Simulation summary

Crystal  Space group  Case  Functional  Remark  Result  measured
MnS6F2  C2/m, No. 12  -2.4% (010) biaxial strain  OFR2  -  largest on-site spin moment 4.481 μ_B  -
ordered RbTe0.5Se0.5S2  P1, No. 1  under uniaxial strain of +2.4% in the [001] direction, other dimensions fixed  r2SCAN  -  ΔE vs. the undeformed cell 1.187 meV per atom; uniaxial stress (tension positive) 0.471 GPa  -
ordered GaSe0.5S0.5  Cm, No. 8  -  RPA@r2SCAN  -  formation energy per atom -0.7 eV/atom  -
K2HfPoO6  Fm-3m, No. 225  -  HSE06  -  formation energy per atom -1.9 eV/atom  -
lithium iron iodide (LiFeI4)  P2/m, No. 10  magnetic moments reversed on every other (001) plane  r2SCAN+rVV10  -  crystal density 4.935 g cm⁻³; nearest-neighbor distance averaged over all atoms 2.784 Å  -
In6NP4As  P3m1, No. 156  -  r2SCAN  -  compression modulus 71 GPa  -
dicobalt boride (Co2B)  I4/mcm, No. 140  -  PBEsol  -  c13 202.2 GPa; c33 368.8 GPa; c44 120.8 GPa; largest on-site spin moment 0.967 μ_B; Poisson's ratio (Voigt–Reuss–Hill average) 0.322; polycrystalline longitudinal sound velocity 7.201 km/s  ordered moment 0.764 μB (for Co, saturation magnetization)
CaCoIn2 intermetallic  Cmcm, No. 63  -  SevenNet-l3i5 (machine-learned potential)  -  compression modulus 55 GPa  -
Mn6Te5S  R3, No. 146  -  HISS  -  atomic volume 24 Å³ per atom  -
manganese germanium nitride (MnGeN2)  P63/mmc, No. 194  -  SevenNet-l3i5 (machine-learned potential)  -  compression modulus 110 GPa  -
scandium magnesium germanide (Sc2Mg3Ge)  Pm, No. 6  -  HSE06  doubtful: it includes the strain energy of another functional's geometry  formation energy per atom -0.2 eV/atom  -
2H-tantalum disulfide  -  +0.5% (0001) biaxial strain  r2SCAN+D3(BJ)-ATM  -  density of states within about 0.2 eV of the Fermi energy 0.776 states/eV per atom; ΔE vs. the undeformed cell 0.948 meV per atom; avg. in-plane stress (+ = tension) 1.381 GPa  -
Ba2GeS3  C2/c, No. 15  constrained to the Sr2GeS3 lattice  r2SCAN  -  nearest-neighbor distance averaged over all atoms 2.702 Å; mean Ba-site bond distance (CN = 6) 3.033 Å  -
CeIrAl4Ga2 intermetallic  P4/mmm, No. 123  -  r2SCAN  -  atomic volume 18 Å³ per atom  -
LaDyNi4Ga2 intermetallic  P-6m2, No. 187  -  PET-OMat-S (machine-learned potential)  -  frequency of the lowest Γ-point optical mode (negative values denote imaginary frequencies) 62.45 cm-1  -
Ca2In intermetallic  Pnma, No. 62  -  LDA  -  atomic volume 30 Å³ per atom  volume 32.53 Å³/atom (diffraction)
chromium arsenide (CrAs)  I41md, No. 109  -  MS1  -  density of states within about 0.2 eV of the Fermi energy 0.353 states/eV per atom; average Fermi velocity 3.602 10⁵ m/s; DOS spin polarization near EF 95.33 %; largest on-site spin moment 3.163 μ_B  CrAs (MnP type, Pnma): ordered moment 1.7 μB (for Cr, double-helical magnetic order)
calcium lutetium ruthenium oxide (Ca2LuRuO6)  C2/m, No. 12  -  r2SCAN  -  calculated E_gap 0.8 eV  -
Ba2LuBiO6  C2/m  -  MACE-MPA-0 (machine-learned potential)  without LO-TO splitting  maximum zone-center phonon frequency (no LO-TO splitting) 671 cm-1  -
NaLaZr2O6  P4/mmm  -  PBEsol  -  calculated Eg (direct) 3.273 eV  -
rubidium cadmium lead telluride (Rb2CdPbTe4)  I-42m, No. 121  -  TPSSh  -  atomic volume 38 Å³ per atom  -
ordered Zr0.5Ti0.5Se2  P2/m, No. 10  -  rev-vdW-DF2  -  density of states within about 0.2 eV of the Fermi energy 0.226 states/eV per atom  -
Ti2ZnN MAX phase  -  strained +2.25% in shear between [0001] and [11-20]  r2SCAN  -  density of states within about 0.2 eV of the Fermi energy 0.495 states/eV per atom; ΔE vs. the undeformed cell 1.851 meV per atom; shear component of the stress tensor 2.014 GPa  -
Nb2Si2CGe3  Cmm2, No. 35  -  r2SCAN  -  crystal density 5.610 g cm⁻³; nearest-neighbor distance averaged over all atoms 2.179 Å; a 5.301 Å; lattice parameter b 8.063 Å; cell length c 6.536 Å; mean Nb-site bond distance (CN = 4) 2.582 Å  -